Computed values

Calculations on corundum-type gallium sesquioxide (biaxially strained by -1.2% in the (10-10) plane) with HSE yield an average electron effective mass of 0.26 m_0. Experimentally, Ga2O3 (alpha (corundum, rhombohedral), R-3c) has an electron mass of 0.316 m_e (film, along c, infrared ellipsometry).

Calculations on C8H16N2O8S2 (P-1) (at 3 GPa) with r²SCAN+D3(BJ) yield an average electron effective mass of 3.74 m_0.

With WC, we obtain for CuGaOS (P2_1/c) (remark: doubtful: the gap is so narrow that the bands may be inverted) an average electron effective mass of 0.13 m_0.

Calculations on BeZnSe2 (Cm) with r²SCAN yield an average electron effective mass of 0.19 m_0.

Calculations on double perovskite MgLa2GeO6 with r²SCAN yield an average electron effective mass of 1.78 m_0.

Calculations on WS2 (P-6m2) (at 3 GPa) with HSE06+D3 yield an average electron effective mass of 0.52 m_0.

Calculations on COTe (R3m) (-1% uniaxial strain parallel to [11-20]) with HSE06+D3 (remark: doubtful) yield an average electron effective mass of 1.13 m_0.

Calculations on PbTaNO2 (Imma) with r²SCAN (remark: doubtful) yield an average electron effective mass of 0.42 m_0.

With HSE06+D3, we obtain for 1T-HfSe2 (P-3m1) (+3% uniaxial strain along [0001], other dimensions held) an average electron effective mass of 0.46 m_0.

With TM, we obtain for Al2Ti2O7 (C2/c) an average electron effective mass of 2.39 m_0.

With r²SCAN, we obtain for Be3Zn3S4Te2 (P3m1) an average electron effective mass of 0.24 m_0.

Calculations on Ba2HFBr2 (P-4m2) with DFT-LDA yield an average electron effective mass of 0.51 m_0.